Simulation summary

With hybrid DFT (HSE06), we obtain for Ba3CrO5 in I4/mcm a calculated E$_{gap}$ of 3.21 eV. With hybrid DFT (HSE06), we obtain for zinc-blende ZnPo a volume of 32.1 A^3/atom. In the lab, ZnPo (F-43m) shows a volume of 31.39 Å³/atom (diffraction). Calculations on NaNbS$_2$ in P6$_3$/mmc with DFT (r2SCAN) yield a heat of formation of -1.43 eV atom⁻¹. Calculations on Er$_3$CuAl$_3$Ge$_2$ in P-62m with DFT (PBEsol) yield a bulk modulus of 94 GPa. With DFT (r2SCAN), we obtain for neutral V$_{\mathrm{N}}$ in Mn$_4$N$_3$ in I4/mmm (N-rich) a formation enthalpy of 0.73 eV. Calculations on Y$_{16}$CuZn$_7$S$_{32}$ in P-43m with r2SCANh yield a ρ$_{calc}$ of 3.74 g cm⁻³ and a decomposition energy ΔE$_d$ (compound minus competing phases) of 72 meV/atom. With DFT (r2SCAN), we obtain for the (010) facet of Ti$_3$Nb$_2$C$_4$ in C2/m a surface formation energy of 1.92 J/m2. With r2SCAN+rVV10, we obtain for the (102) facet of famatinite-type Cu$_3$AsSe$_4$ an electron work function of 5.39 eV. Calculations on ScIn3Se6 in R3 with hybrid DFT (HSE06) yield a calculated smallest direct band-gap energy E$_g$,dir of 1.35 eV and a calculated E$_g$ (with SOC) of 1.16 eV. Calculations on La$_2$Ni$_4$ZnSi$_3$ in P-4m2 with DFT (r2SCAN) yield a heat of formation of -0.68 eV atom⁻¹. Calculations on La$_3$Pd$_3$Cu$_2$ in P-62m with DFT (r2SCAN) yield a bulk modulus of 79 GPa. Calculations on cubic Laves phase PuNi$_2$ with DFT (r2SCAN) yield a largest atomic magnetic moment of 4.66 Bohr magnetons, a saturation magnetization of 0.00 T, an abs((N_↑ − N_↓)/(N_↑ + N_↓)) at E$_F$ of 0.00 % and an energy of the lowest non-ferromagnetic order relative to the ferromagnetic state of -143 meV per magnetic atom. With r2SCAN+rVV10, we obtain for Ti$_8$Sn in I4/mmm a heat of formation of -0.12 eV atom⁻¹. Calculations on CuHgInTe$_3$ in C222$_1$ with hybrid DFT (HSE06) yield a calculated E$_{gap}$ of 0.60 eV. Calculations on Li4IrO4 in I4/m with DFT (r2SCAN) yield a calculated smallest direct band-gap energy E$_g$,dir of 1.26 eV. Calculations on YFe$_4$P$_2$ in P4$_2$/mnm with DFT (r2SCAN) yield a ρ$_{calc}$ of 6.40 g cm⁻³, a decomposition energy ΔE$_d$ (compound minus competing phases) of 40 meV/atom, a crystal binding energy relative to isolated atoms of 4.87 eV atom⁻¹ and a DOS(E$_F$) of 0.49 per eV per atom.